Calculated properties

When the ScAg<sub>2</sub> (001) surface in I4/mmm, no. 139 (4.5 Å thick layer) is calculated with PBE, the computed band gap E<sub>g</sub> is 0.00 eV.

When V<sub>In</sub><sup>×</sup> (site 3 of 3) in InAlN<sub>2</sub> in P3m1, no. 156 (36-atom supercell) is calculated with PBE (remark: doubtful), the largest single-site spin moment (m<sub>max</sub>) is 0.495 Bohr magnetons.

We ran PET-OMat-S (machine-learned potential) on V<sub>Sb</sub><sup>×</sup> (next to 1 Al and 3 In) in InGaAlSb<sub>3</sub> in P3m1, no. 156 (24-atom supercell, referenced to the pure elements) and found that its ΔE<sub>f</sub> is 1.99 eV.

We ran PBEsol on BaPtP in P213 and found that its a-axis length is 6.502 angstrom. In the lab, BaPtP (P213) shows a = 6.533 Å (cubic LaIrSi-type, 300 K, powder X-ray diffraction).

We ran r2SCAN on a neutral Ge-on-Si antisite (next to 1 Ge and 3 Si) in Si7Ge in P-43m (32-atom cell) and found that its mean outward displacement of first-shell atoms from the defect site is 0.036 angstrom and its largest host-atom relaxation distance is 0.036 angstrom.

We ran PBE+D3 on the K<sub>4</sub>ZnP<sub>2</sub> (11-20) surface in R-3m, no. 166 (11.3 Å thick layer) (remark: doubtful: it includes the strain energy of another functional's geometry) and found that its surface energy is 0.40 J/m2.

When the (100) surface of OsSb2 in Pnnm (14.9 Å film) is calculated with LDA, the electron work function is 4.63 eV.

When K<sub>8</sub>SbP<sub>5</sub> in Amm2, no. 38 is calculated with PET-MAD-S 1.6 (machine-learned potential), the transverse elastic wave velocity in the polycrystal is 2.312 km/s and the θ<sub>D</sub> from the mean sound velocity is 242.3 K.

When In replacing Mo (In(Mo)) in hexagonal Nb2MoCN2 in P-6m2, No. 187 (1 in 4) is calculated with WC, the mean density of states in a window of roughly ±0.4 eV centred on E<sub>F</sub> is 0.379 states/eV per atom.

We ran PBE on the perovskite LaLuO<sub>3</sub> (001) surface (5.8 Å thick layer) and found that its surface energy is 1.13 J/m2.

When a two-dimensional structure of GeSb<sub>2</sub>Se<sub>2</sub>Te<sub>2</sub> in R3m, no. 160 (2-layer slab) is calculated with PBEsol (remark: doubtful), the electron work function is 4.25 eV.

When cubic BaZrO3 in Pm-3m is calculated with PET-OMAD-S (machine-learned potential), the compression modulus is 153 GPa.

When the rock-salt KCl (001) surface (9.3 Å thick layer) is calculated with LDA, the computed band gap E<sub>g</sub> is 5.00 eV. As measured, bulk KCl (NaCl structure, Fm-3m) has a band gap of 8.5 eV (approximate value).

We ran PBEsol on a two-dimensional structure of MoSTe (remark: doubtful) and found that its VBM depth below vacuum is 5.91 eV.

We ran PBE on V<sub>P</sub><sup>×</sup> in SrCuP in P6<sub>3</sub>/mmc, no. 194 (24-atom supercell, referenced to the pure elements) (remark: doubtful: it includes the strain energy of another functional's geometry) and found that its ΔE<sub>f</sub> is 3.79 eV.

When ZrTiN<sub>2</sub> in P-6m2, no. 187 is calculated with r2SCAN (remark: doubtful: it includes the strain energy of another functional's geometry), the formation energy per atom is -1.84 eV per atom.

We ran PBE+D3(BJ) on wurtzite MgTe and found that its computed min. direct gap is 2.623 eV. When it is measured, the band gap is 3.49 eV (β, wurtzite, direct).

When V<sub>As</sub><sup>×</sup> (3-fold site) in a sheet of As<sub>2</sub>Se<sub>3</sub> (30-atom supercell) is calculated with HSEsol, the computed widest band gap in the vicinity of the Fermi level is 0.926 eV, the computed occupied-unoccupied gap is 0.000 eV, the total spin moment per cell is 1 Bohr magnetons and the largest single-site spin moment (m<sub>max</sub>) is 0.128 Bohr magnetons.

We ran LDA on Sn<sub>In</sub> (next to 4 As) in In<sub>2</sub>Ga<sub>4</sub>P<sub>3</sub>As<sub>3</sub> in P3m1, no. 156 (1 of 6 replaced) (remark: doubtful: it includes the strain energy of another functional's geometry) and found that its substitution energy is 0.77 eV.

When the (110) surface of AuPt in P4/mmm (7.9 Å film) is calculated with PBE, the computed band gap E<sub>g</sub> is 0.00 eV. As measured, bulk Au0.5Pt0.5 (alloy) has a band gap of 0 eV (metallic, no gap).

We ran LDA on the MoGeSi (100) surface in Pmn2<sub>1</sub>, no. 31 (6.7 Å thick layer) and found that its mean nearest-neighbour (NN) spacing is 2.485 angstrom, its separation of the film's two opposite outermost atomic planes is 5.230 angstrom and its shortest interatomic distance d<sub>min</sub> is 2.436 angstrom.

When TaMo<sub>2</sub>CuAl<sub>7</sub> in Cm, no. 8 is calculated with PW91, the mean density of states in a window of roughly ±0.4 eV centred on E<sub>F</sub> is 0.410 states/eV per atom.

We ran PBEsol on a neutral Ir vacancy in B2 AlIr in Pm-3m (32-atom cell) (remark: doubtful) and found that its mean density of states in a window of roughly ±0.4 eV centred on E<sub>F</sub> is 0.207 states/eV per atom.

When the CoNi<sub>2</sub>Si<sub>6</sub> (110) surface in Immm, no. 71 (12.3 Å thick layer) is calculated with PBEsol, the mean nearest-neighbour (NN) spacing is 2.290 angstrom, the separation of the film's two opposite outermost atomic planes is 10.61 angstrom and the shortest interatomic distance d<sub>min</sub> is 2.262 angstrom.

We ran r2SCAN on NbCo2Al in P4/mmm and found that its mean density of states in a window of roughly ±0.2 eV centred on E<sub>F</sub> is 0.678 states/eV per atom and its average v<sub>F</sub> is 4.136 10⁵ m/s.

When a two-dimensional structure of W<sub>2</sub>Se<sub>3</sub>S in Cm, no. 8 (2-layer slab) is calculated with HSE06@PBE, the computed band gap E<sub>g</sub> is 1.81 eV.

When Na<sub>2</sub>LiAlF<sub>6</sub> in Fm-3m, no. 225 is calculated with SevenNet-0 (machine-learned potential), the formation energy per atom is -3.12 eV per atom.

We ran r2SCAN+rVV10 on the MgPb (001) surface in C2/m, no. 12 (21.4 Å thick layer) and found that its electron work function is 4.03 eV.

When the GeSi<sub>3</sub> (11-20) surface in P3m1, no. 156 (d<sub>slab</sub> = 7.8 Å, hydrogen termination) is calculated with PBEsol, the electron affinity is 3.22 eV.

We ran revPBE on the Mn<sub>2</sub>AlSb (001) surface in P2<sub>1</sub>, no. 4 (4.9 Å thick layer) (remark: doubtful: it includes the strain energy of another functional's geometry) and found that its surface energy is 0.76 J/m2.

When the TlTaS<sub>3</sub> (010) surface in Pnma, no. 62 (7.1 Å thick layer) is calculated with PBE, the electron affinity is 3.94 eV.

We ran mBJ on N<sub>C</sub> (site 4 of 5) in TiSi<sub>4</sub>C<sub>5</sub> in R3m, no. 160 (20% N substitution) (remark: doubtful) and found that its total spin moment per cell is 0.262 Bohr magnetons and its largest single-site spin moment (m<sub>max</sub>) is 0.150 Bohr magnetons.